DFT results

zinc blende aluminum phosphide (F-43m) (biaxial ε_∥ = -2%, (001) plane) was studied in HSE06@PBE, where its calculated lowest direct band-gap energy E_dir equals 4.261 eV. Measurements on unstrained AlP (F-43m) find a smallest direct gap of 3.62 eV (experimental value from Madelung's handbook). Within PET-OMat-S (machine-learned potential), MgSO4 (Cmcm) (+1.6% uniaxial strain along [010]) is found to have a total energy per atom referenced to zero strain of 1.067 meV per atom and a uniaxial stress (tension positive) of 1.843 GPa.